First-principles data

At the PET-OMAD-S (machine-learned potential) level, SnGe₄SiN₈ (R3m) shows a bulk modulus of 232 GPa.
As measured, TiCo (Pm-3m) has a bulk modulus of 154 GPa. At the PBEsol level, TiCo (Pm3̄m) shows a bulk modulus of 181 GPa.
According to PET-MAD-S 1.6+D3(BJ) (machine-learned potential), ordered Ba₀.₇₅Ca₀.₂₅Cl₂ (Pm3̄m) has a bulk modulus of 37 GPa.
According to LDA, GeSSe (C2/m) has a bulk modulus of 41 GPa.
At the PBEsol+D3 level, ordered Mg₀.₄Zn₀.₆O (R3m) shows a bulk modulus of 141 GPa.
According to PET-OMAD-S (machine-learned potential), Cd₂RuLi (Fm3̄m) has a bulk modulus of 102 GPa.
According to PBE, YScN₂ (P4/mmm) has a bulk modulus of 174 GPa.
At the MACE-MPA-0 (machine-learned potential) level, CoHgPt₂O₄ (P2/m) shows a bulk modulus of 124 GPa.
Experiment gives Ge (Fd-3m) a bulk modulus of 75.2 GPa (single crystal, 298 K, from single-crystal stiffnesses). According to GFN1-xTB (tight binding), Ge (I4/mmm) has a bulk modulus of 66 GPa.
According to PBEsol, MgKBO₃ (P6₃/mmc) has a bulk modulus of 108 GPa.
At the PET-OMAD-S (machine-learned potential) level, SbIn2P3 (P-6m2) shows a bulk modulus of 74 GPa.
At the EAM (force field) level, PtCoFe (P3m1) shows a bulk modulus of 177 GPa.
According to PBEsol, Al₂CS (P3m1) (at the lattice parameters of Ga₂CS) (remark: doubtful) has a bulk modulus of 78 GPa.
At the MACE-MPA-0 (machine-learned potential) level, pyrochlore Zr₂Lu₂O₇ (Fd3̄m) shows a bulk modulus of 166 GPa.
As measured, VN (Fm-3m) has a bulk modulus of 268 GPa (single crystal, film, Voigt-Reuss-Hill average of measured single-crystal elastic constants). According to PBEsol, rock-salt VN (Fm3̄m) (at the lattice parameters of TiN) has a bulk modulus of 224 GPa.
At the SevenNet-0 (machine-learned potential) level, Nb₂MgO₆ (Cmmm) shows a bulk modulus of 161 GPa.
At the PET-OMat-S (machine-learned potential) level, IrHfSi₂ (Pmma) shows a bulk modulus of 154 GPa.
At the PBEsol level, Ru3Cu (Pmm2) shows a bulk modulus of 296 GPa.
In the lab, Cu (Fm-3m) shows a bulk modulus of 140 GPa (fcc). According to PBE, Cu has a bulk modulus of 140 GPa.
According to PET-OMat-S (machine-learned potential), AlGaBN₃ (P3m1) has a bulk modulus of 213 GPa.
At the MACE-MPA-0 (machine-learned potential) level, Ti2ZrMoS8 (C2/m) shows a bulk modulus of 47 GPa.
At the PBE level, β-Zr₂N₂S shows a bulk modulus of 161 GPa.
According to PET-OMAD-S (machine-learned potential), CGeSi₁₄ (P4̄2m) has a bulk modulus of 96 GPa.
Experimentally, unstrained GeO2 (amorphous) has a bulk modulus of 23.9 GPa. According to PBE, GeO₂ (C2/m) (at the lattice parameters of TiO₂) has a bulk modulus of 57 GPa.
At the SevenNet-l3i5 (machine-learned potential) level, HfSi4C5 (I-4) shows a bulk modulus of 192 GPa.
As measured, AlCuO2 (R-3m) has a bulk modulus of 200 GPa (high-pressure X-ray diffraction). At the MACE-MPA-0 (machine-learned potential) level, 2H delafossite AlCuO₂ shows a bulk modulus of 168 GPa.
According to PET-MAD-S 1.6 (machine-learned potential), ZnSiN₂ (R3m) has a bulk modulus of 186 GPa.
According to PET-OMAD-S (machine-learned potential), In₂NAs (P4̄m2) has a bulk modulus of 82 GPa.
According to PBEsol+D3(BJ), HgCd₂Te₃ (P3m1) has a bulk modulus of 50 GPa.
According to PBE+D3(BJ), TiPtS2Se2 (Pm) has a bulk modulus of 46 GPa.
At the GFN1-xTB (tight binding) level, Sn2Si3Ge5 (I-4m2) shows a bulk modulus of 71 GPa.
Measurements on AlP (F-43m) find a bulk modulus of 95 GPa. At the GFN1-xTB (tight binding) level, cubic AlP shows a bulk modulus of 69 GPa.